Calculated properties

1. Ta₂Ru₃Co₃ (No. 47): r2SCAN+rVV10 electronic density of states near the Fermi level (within about 0.2 eV) 0.973 states/eV per atom
2. AgAlTe₂ (No. 164), +1.5% biaxial strain parallel to (0001): PBEsol mean atomic volume 25 Å³/atom; vs experimental value: unstrained AgAlTe2 (I-42d): volume = 29.31 Å³/atom (diffraction)
3. MnFePd (No. 42): MACE-MPA-0 (machine-learned potential) bulk modulus B_0 111 GPa
4. CoPt₅GeSi₅ (No. 6): PBE heat of formation -0.5 eV/atom
5. Mg₂ZnSe₂S (No. 36): optB88-vdW calculated bandgap 2.5 eV
6. Mg₃Hg₃Se₂Te₄ (No. 156): PBEsol bulk modulus B_0 41 GPa
7. VTaO₄ (No. 36), at 10 gigapascals: r2SCAN unit cell dimension a 3.604 Å, b 15.11 Å, cell parameter along the c axis 4.979 Å, density 7.247 g cm⁻³, average distance from each atom to its closest neighbor 1.902 Å
8. CuGaSSe (No. 9): r2SCAN m_e* 0.10 m_0
9. ordered Ge₀.₇₅Si₀.₂₅ (No. 12), (100) in-plane biaxial strain of +1.6%, no out-of-plane cell relaxation: PET-OMAD-S (machine-learned potential) (remark: without LO-TO splitting) ω_max(Γ) 425 cm^-1
10. ordered GaTe₀.₂₅Se₀.₂₅S₀.₅ (No. 156), -3.6% biaxial strain parallel to (0001): PBE+D3(BJ) unit cell dimension a 3.641 Å, cell parameter along the c axis 16.09 Å, density 4.941 g cm⁻³, average distance from each atom to its closest neighbor 2.421 Å, minimum first-shell distance around S 2.363 Å, longest S bond length in the first coordination shell 2.366 Å
11. alpha-NaS (No. 189), +0.8% biaxial strain parallel to (0001): PBE hole effective mass (harmonic mean over directions) 1.074 m_0, strain energy 0.296 meV per atom, average in-plane normal stress (+ tensile, − compressive) 0.518 GPa
12. Hf4NbN5 (I4/mmm), +1.5% biaxial strain in the (001) plane: PET-OMat-S (machine-learned potential) mean atomic volume 12 Å³/atom
13. HfPtS₄ (No. 10), +2.4% biaxial strain parallel to (100): rev-vdW-DF2 longest Pt bond length in the first coordination shell 2.453 Å, (100) out-of-plane strain -2.208 %
14. TiHf₂NbSi₈ (No. 25), with the lattice vectors of TiTa₂NbSi₈: r2SCAN calculated bandgap 0.0 eV
15. alpha-quartz SiO₂ (No. 152): LDA relative energy vs. the P41212 polymorph -12.48 meV per atom
16. ZrCuInBi (No. 129), (001) in-plane biaxial strain of +2%, no out-of-plane cell relaxation: PBE average distance from each atom to its closest neighbor 2.926 Å, minimum first-shell distance around Bi 2.809 Å, longest Bi bond length in the first coordination shell 3.077 Å